At the vdW-DF3-opt2 level, BiNbO4 [P-1] shows a computed largest spacing between adjacent energy levels near the Fermi level of 2.813 eV and a computed ε(lowest unoccupied) − ε(highest occupied) of 2.813 eV. Experiment gives it an optical gap of 3.36 eV (at an unstated temperature, by diffuse reflectance, on a polycrystal).
At the HSE06 level, a freestanding sheet of Bi2Sb4SeTe8 shows a computed largest spacing between adjacent energy levels near the Fermi level of 1.127 eV and a computed ε(lowest unoccupied) − ε(highest occupied) of 1.127 eV.
According to HSE06, the (11-20) surface of RhAl3S6 [R-3] (12.0 Å film) has a computed Eg (direct) of 1.657 eV.
According to PBEsol, Al-site Ga in orthorhombic CuAlSSe [I2_12_12_1] (substitution level 1/8) has an energy of substitution of 0.7 eV.